Simulation summary

hybrid DFT (HSE06) run on wurtzite-stannite CdCu2S4Si finished: highest vibration at Γ, without the longitudinal shift, in HSE06 = 531 cm⁻¹, strength of the strongest infrared line in HSE06 = 546 km/mol per formula unit, strength per volume of all the infrared lines in HSE06 = 14.22 km/mol per Å³, share of the strongest infrared line in the strength of all, in HSE06 = 25 %, frequency of the strongest infrared line in HSE06 = 499 cm⁻¹
hybrid DFT (HSE06) run on stannite Ag2Se4SiZn (space group I-42m, No. 121) finished: highest vibration at Γ, without the longitudinal shift, in HSE06 = 421 cm⁻¹, strength of the strongest infrared line in HSE06 = 738 km/mol per formula unit, strength per volume of all the infrared lines in HSE06 = 8.21 km/mol per Å³, share of the strongest infrared line in the strength of all, in HSE06 = 46 %, frequency of the strongest infrared line in HSE06 = 389 cm⁻¹
hybrid DFT (HSE06) run on OsS2 (space group Pnnm, No. 58) finished: highest vibration at Γ, without the longitudinal shift, in HSE06 = 517 cm⁻¹, strength of the strongest infrared line in HSE06 = 362 km/mol per formula unit, strength per volume of all the infrared lines in HSE06 = 22.12 km/mol per Å³, share of the strongest infrared line in the strength of all, in HSE06 = 36 %
hybrid DFT (HSE06) run on Ba2NiTeO6 (space group R-3m) finished: highest vibration at Γ, without the longitudinal shift, in HSE06 = 764 cm⁻¹ [observed: highest zone-centre phonon 750.7 cm⁻¹ (powder, Raman at ambient conditions)]
hybrid DFT (HSE06) run on CuO3Ta (space group R-3c, No. 167) finished: highest vibration at Γ, without the longitudinal shift, in HSE06 = 893 cm⁻¹, strength of the strongest infrared line in HSE06 = 1868 km/mol per formula unit, strength per volume of all the infrared lines in HSE06 = 149.23 km/mol per Å³, share of the strongest infrared line in the strength of all, in HSE06 = 23 %, frequency of the strongest infrared line in HSE06 = 303 cm⁻¹
hybrid DFT (HSE06) run on Ga2GeP4Zn (space group I-42m, No. 121) finished: highest vibration at Γ, without the longitudinal shift, in HSE06 = 397 cm⁻¹, strength of the strongest infrared line in HSE06 = 912 km/mol per formula unit, strength per volume of all the infrared lines in HSE06 = 14.41 km/mol per Å³, share of the strongest infrared line in the strength of all, in HSE06 = 39 %, frequency of the strongest infrared line in HSE06 = 364 cm⁻¹
HSE06+D3 run on AlHfTe3 (space group R-3, No. 148) finished: highest vibration at Γ, without the longitudinal shift, in HSE06 = 440 cm⁻¹, share of the strongest infrared line in the strength of all, in HSE06 = 46 %, strength of the strongest infrared line in HSE06 = 760 km/mol per formula unit, strength per volume of all the infrared lines in HSE06 = 11.46 km/mol per Å³
hybrid DFT (HSE06) run on FeKO6Se2 (space group P-3m1, No. 164) finished: highest vibration at Γ, without the longitudinal shift, in HSE06 = 849 cm⁻¹, strength of the strongest infrared line in HSE06 = 3812 km/mol per formula unit, strength per volume of all the infrared lines in HSE06 = 38.23 km/mol per Å³, share of the strongest infrared line in the strength of all, in HSE06 = 55 %, frequency of the strongest infrared line in HSE06 = 702 cm⁻¹
HSE06+D3 run on NNaSi (space group R3m, No. 160) finished: highest vibration at Γ, without the longitudinal shift, in HSE06 = 743 cm⁻¹, share of the strongest infrared line in the strength of all, in HSE06 = 79 %, strength of the strongest infrared line in HSE06 = 1758 km/mol per formula unit, strength per volume of all the infrared lines in HSE06 = 61.60 km/mol per Å³, frequency of the strongest infrared line in HSE06 = 632 cm⁻¹
hybrid DFT (HSE06) run on langasite Ba3Fe3O14Si2Ta finished: highest vibration at Γ, without the longitudinal shift, in HSE06 = 995 cm⁻¹, strength of the strongest infrared line in HSE06 = 4353 km/mol per formula unit, strength per volume of all the infrared lines in HSE06 = 61.98 km/mol per Å³, share of the strongest infrared line in the strength of all, in HSE06 = 21 %, frequency of the strongest infrared line in HSE06 = 536 cm⁻¹
hybrid DFT (HSE06) run on BaLa2O4 (space group Fd-3m, No. 227) finished: highest vibration at Γ, without the longitudinal shift, in HSE06 = 495 cm⁻¹, strength of the strongest infrared line in HSE06 = 2072 km/mol per formula unit, strength per volume of all the infrared lines in HSE06 = 39.64 km/mol per Å³, share of the strongest infrared line in the strength of all, in HSE06 = 36 %
hybrid DFT (HSE06) run on delafossite CuInO2 (space group R-3m, No. 166) finished: highest vibration at Γ, without the longitudinal shift, in HSE06 = 675 cm⁻¹, strength of the strongest infrared line in HSE06 = 1107 km/mol per formula unit, strength per volume of all the infrared lines in HSE06 = 32.23 km/mol per Å³, share of the strongest infrared line in the strength of all, in HSE06 = 63 %, frequency of the strongest infrared line in HSE06 = 373 cm⁻¹ [observed: highest zone-centre phonon 678 cm⁻¹ (3-layer polytype, powder, Raman)]
hybrid DFT (HSE06) run on HfNa2NiO4 (space group P2/c, No. 13) finished: highest vibration at Γ, without the longitudinal shift, in HSE06 = 654 cm⁻¹, scattering efficiency of the strongest Raman line above 50 cm⁻¹ in HSE06 = 39.7 10⁻⁹ per cm and steradian, scattering efficiency of all the Raman lines above 50 cm⁻¹, longitudinal ones aside, in HSE06 = 102.2 10⁻⁹ per cm and steradian, share of the strongest Raman line in the spectrum's area, in HSE06 = 39 %, frequency of the strongest Raman line in HSE06 = 645 cm⁻¹
hybrid DFT (HSE06) run on Cu2O5Ti2 (space group C2/m, No. 12) finished: highest vibration at Γ, without the longitudinal shift, in HSE06 = 818 cm⁻¹, strength of the strongest infrared line in HSE06 = 2829 km/mol per formula unit, strength per volume of all the infrared lines in HSE06 = 117.07 km/mol per Å³, share of the strongest infrared line in the strength of all, in HSE06 = 23 %, frequency of the strongest infrared line in HSE06 = 218 cm⁻¹
hybrid DFT (HSE06) run on AgH2InP2Sr2 (space group Pccm, No. 49) finished: highest vibration at Γ, without the longitudinal shift, in HSE06 = 951 cm⁻¹, strength of the strongest infrared line in HSE06 = 5085 km/mol per formula unit, strength per volume of all the infrared lines in HSE06 = 78.16 km/mol per Å³, share of the strongest infrared line in the strength of all, in HSE06 = 41 %, frequency of the strongest infrared line in HSE06 = 846 cm⁻¹